Calculations on SrPbNbTiO6 in I-4 with DFT (LDA) yield a formation energy per atom of -3.0 eV/atom. Calculations on rhombohedral HgMnTe₂ in R3m with DFT-PBE (remark: not the ground state; doubtful: it includes the strain energy of another functional's geometry) yield a formation energy per atom of -0.1 eV/atom. With DFT (LDA), we obtain for rhombohedral Si₂CN in R3̄m a formation energy per atom of 0.1 eV/atom. With DFT-PBE, we obtain for trigonal WZrK₂Cl₆ in P3̄m1 a formation energy per atom of -1.3 eV/atom. Calculations on trigonal MgPbSSe in P3m1 with PET-OMat-S (machine-learned potential) yield a formation energy per atom of -0.8 eV/atom. With r²SCAN+SOC, we obtain for hexagonal GaBP₂ in P6̄m2 (remark: doubtful: it includes the strain energy of another functional's geometry) a formation energy per atom of 0.4 eV/atom. With DFT-PBEsol, we obtain for monoclinic Pd₃CoSi₄ in Pm a formation energy per atom of -0.6 eV/atom. With PET-OMAD-S (machine-learned potential), we obtain for Li2BaI4 in P-42m a formation energy per atom of -1.5 eV/atom. With MS2, we obtain for Ta2S5 in Cmmm (remark: doubtful: it includes the strain energy of another functional's geometry) a formation energy per atom of -0.6 eV/atom. With DFT (LDA), we obtain for YScIn2N4 in P4/mmm (remark: doubtful: it includes the strain energy of another functional's geometry) a formation energy per atom of -1.1 eV/atom. Calculations on trigonal LiYOS in P3m1 with DFT-r2SCAN yield a formation energy per atom of -2.6 eV/atom. With SevenNet-0 (machine-learned potential), we obtain for monoclinic Pb₄SSe₂Te in Pm (remark: doubtful: it includes the strain energy of another functional's geometry) a formation energy per atom of -0.5 eV/atom. Calculations on cubic AlCe₃ in Pm3̄m with DFT (LDA) yield a formation energy per atom of -0.1 eV/atom. Measurements on AlCe3 (P63/mmc) find a formation enthalpy of -108 kJ/mol (powder, 300 K, direct isoperibol calorimetry). Calculations on hexagonal Ni₂Th in P6/mmm with DFT-PBEsol yield a formation energy per atom of -0.4 eV/atom. Calculations on monoclinic CoRuB₂ in P2₁/m with MACE-MPA-0 (machine-learned potential) yield a formation energy per atom of -0.2 eV/atom. Calculations on tetragonal Ga₂PN in P4̄m2 with LAK yield a formation energy per atom of -0.4 eV/atom.